Simulation summary

| compound | space group | system | theory | calculated minimum direct band gap [eV] | experiment |
|---|---|---|---|---|---|
| orthorhombic Y4S3O4 | Amm2 | - | DFT (PBEsol) | 1.931 | - |
| cubic Cs2RbIrCl6 | Fm-3m | - | HSE12 | 4.133 | - |
| hexagonal potassium fluoride (KF) | P63/mmc | - | HSE06 hybrid DFT | 7.300 | KF (Fm-3m): band gap 10.8 eV |
| orthorhombic Mg5S3SeTe | Imm2 | under 0.5 GPa | r2SCAN0 | 3.855 | - |